With MACE-MPA-0 (machine-learned potential), we obtain for ScInZr$_2$C$_4$ (No. 65) an average volume per atom of 13.3 Å³/atom.
Calculations on Ag$_3$VS$_3$Se (No. 160) with vdW-DF3-opt1 yield an average volume per atom of 25.8 Å³/atom.
With PBEsol, we obtain for FeSi-type cobalt monosilicide (+1.2% uniaxial strain along [110]) an average volume per atom of 10.6 Å³/atom.
With PBEsol, we obtain for SrSn$_4$Se$_5$ (No. 71) an average volume per atom of 27.2 Å³/atom.
Calculations on Nb$_2$TiSiC$_4$ (No. 156) with OFR2 yield an average volume per atom of 12.9 Å³/atom.
Calculations on bct Si (I4/mmm) with Tersoff (force field) yield an average volume per atom of 21.3 Å³/atom. In the lab, Si (Fd-3m) shows a volume of 20.02 Å³/atom (diffraction).
Calculations on TiGeAs (No. 129) with r2SCAN yield an average volume per atom of 16.6 Å³/atom.
Calculations on MgRhSi (P-62m) with PBEsol yield an average volume per atom of 15.0 Å³/atom.
Calculations on ZrVI6 (P-31m) (at 2 GPa) with HSE06+D3(BJ) (remark: not the ground state) yield an average volume per atom of 32.0 Å³/atom.
With PBEsol, we obtain for orthorhombic calcium metagermanate perovskite an average volume per atom of 10.4 Å³/atom. When it is measured, the volume is 10.32 Å³/atom (diffraction).
With rVV10, we obtain for Hf$_5$S$_3$Se$_5$Te$_2$ (No. 156) (+1.5% biaxial strain in the (0001) plane) an average volume per atom of 26.4 Å³/atom.
Calculations on NaAgS (No. 216) with mBEEF yield an average volume per atom of 20.8 Å³/atom.
Calculations on KNa$_2$Au$_3$Sb$_2$ (No. 166) with PBEsol yield an average volume per atom of 25.5 Å³/atom.
With PBEsol, we obtain for Ga$_3$Al$_2$N$_2$Sb$_3$ (No. 119) an average volume per atom of 19.9 Å³/atom.
With r2SCAN-L, we obtain for CuTeF$_6$ (No. 225) an average volume per atom of 16.9 Å³/atom.
Calculations on BeZn3O4 (I-42m) (at 2.5 GPa) with r2SCAN+D3(BJ)-ATM yield an average volume per atom of 10.1 Å³/atom.